First-principles data

| Formula | Symmetry | measured | Method | Theoretical Eg^dir [eV] |
|---|---|---|---|---|
| As5SbSe2Te7 | P3m1, No. 156 | - | HSEsol | 0.228 |
| defect chalcopyrite HgIn2Te4 | I-4 | band gap = 0.86 eV | HSE06@PBE | 1.165 |